Computed values

1. perovskite YFO: GGA-PBEsol unit-cell edge length a 5.542 angstrom, b 7.364 angstrom, c-axis lattice parameter 5.132 angstrom, calculated density 6.112 g/cc, mean nearest-neighbour (NN) spacing 1.995 angstrom, minimum nearest-neighbour distance 1.916 angstrom [experiment: a = 5.591, b = 7.604, c = 5.282 Å (powder XRD, on the paper's own axes), density 5.667 g/cm³ (perovskite, from unit-cell volume)]
2. Fe₂Pt (No. 227), Ir-on-Pt substitution (Ir_Pt), sublattice concentration 1/8: r²SCAN unit-cell edge length a 6.772 angstrom, average bond length at the dopant site (16 nearest neighbors) 2.833 angstrom, ΔV/V (per-atom volumes) -0.260 %
3. In₂Ga₂Al₃N₇ (No. 8): r²SCAN unit-cell edge length a 23.19 angstrom, b 3.227 angstrom, c-axis lattice parameter 4.584 angstrom
4. Ti₂GaN MAX phase, In-on-Ga substitution (In_Ga), sublattice concentration 1/8: r²SCAN unit-cell edge length a 3.006 angstrom, c-axis lattice parameter 13.37 angstrom, average bond length at the dopant site (12 nearest neighbors) 2.925 angstrom, ΔV/V (per-atom volumes) 1.412 %